DFT results

At the r²SCAN level, orthorhombic ordered Ta0.5Nb0.5N (space group Amm2, No. 38) shows a volume per atom of 10.8 Å³/atom.
At the MACE-MPA-0 (machine-learned potential) level, monoclinic Zr3NbW2N6 (space group Cm, No. 8) shows a volume per atom of 11.6 Å³/atom.
At the PET-OMat-S (machine-learned potential) level, tetragonal MgCoNi2C (space group P4/mmm, No. 123) shows a volume per atom of 10.9 Å³/atom.
At the PBEsol level, cubic Mo4GaS8 shows a volume per atom of 17.4 Å³/atom. In experiments on it, the volume is 17.77 Å³/atom (diffraction).